Simulation summary

* orthorhombic bismuth tantalate, at the r2SCAN geometry: r2SCAN with independent particles and HSE06's gap, where absorption reaches 1 per μm calculated optical band gap energy 4.77 eV [measured: BiTaO4 (P-1): band gap = 2.77 eV (powder, UV-visible diffuse reflectance)]